1. BeZnS2 (P3m1): AM05 theoretical band gap 3.01 eV
2. HgPbS2 (R3m): HSE06@PBE theoretical band gap 1.29 eV
3. Fe2Sc3Si3 (Cmcm), shear strain of +3.38% between the [100] and [010] directions: TPSS theoretical band gap 0.00 eV
4. GeSi5C6 (P3m1), under biaxial strain of -1.5% in the (0001) plane: GFN1-xTB (tight binding) theoretical band gap 2.25 eV
5. Al2In4As3Sb3 (Cm), lattice parameters set to In4Al2P3Sb3 values: PBE+D3 theoretical band gap 0.00 eV
6. SnZr2SrBa2O9 (P3m1), under biaxial strain of -2% in the (0001) plane: PBE0@PBE theoretical band gap 6.42 eV
7. SiGe (Pmc21): HSE06@PBE theoretical band gap 1.08 eV [experiment: Si0.5Ge0.5 (alloy, amorphous): optical gap 1.45 eV (film, hydrogenated a-Si,Ge:H, about 50 at.% Ge, glow discharge, Tauc plot)]
8. In2PSb (R-3m), under biaxial strain of +2% in the (0001) plane: LAK theoretical band gap 0.00 eV
9. Hf6S10TeSe, sheet: PW91 theoretical band gap 0.79 eV
10. Ir4InLiO8 (F-43m): LDA theoretical band gap 0.00 eV
11. YLa3O6 (P3m1), under biaxial strain of +1% in the (0001) plane: AM05 theoretical band gap 3.88 eV
12. NaH6SO6F (R3): PBEsol theoretical band gap 4.60 eV
13. MgZnO2 (P-4m2), +1.2% biaxial strain in the (100) plane: HSE06@PBE theoretical band gap 3.49 eV [experiment: Mg0.5Zn0.5O (alloy): band gap 4.5 eV (film)]
14. MoTi3Si8 (Amm2): SCAN theoretical band gap 0.00 eV
15. Pd4Se (P-421c), +1% (001) biaxial strain, out-of-plane dimension fixed: LDA (VWN) theoretical band gap 0.00 eV [experiment: unstrained Pd4Se (P-421c): band gap 0 eV (a metal, no gap)]
16. 1T-stannic selenide (P-3m1), uniaxial [11-20] strain of +0.5%: HSE06@PBE theoretical band gap 0.90 eV [experiment: unstrained SnSe2 (1T layered hexagonal (trigonal), P-3m1): band gap 1.21 eV (77.6 K, scanning tunneling spectroscopy)]
17. lithium niobite (LiNbO2), under 4.5 GPa: HSE06@PBE theoretical band gap 2.44 eV
18. TiTaO4 (Pnc2), on the lattice of ScTaO4: PBEsol theoretical band gap 0.00 eV
19. Nb4As3P (C2): r2SCAN theoretical band gap 0.00 eV
20. SnSi2O6 (C2): GLLB-SC theoretical band gap 6.55 eV
21. KCsF2 (P4/mmm), lattice parameters set to CsRbF2 values: HSE06@PBE theoretical band gap 6.79 eV
22. Ga3B2P5 (R3m): r2SCAN+rVV10 theoretical band gap 0.92 eV
23. WSnO5 (Pm), shear strain of +4.5% between the [001] and [010] directions: HSE06@PBE (remark: doubtful: the cells may differ in a second way, such as a distortion that only some of them made, so their differences needn't come from the stated change) theoretical band gap 2.43 eV
24. Zr2SSe2Te, sheet: PBEsol theoretical band gap 0.00 eV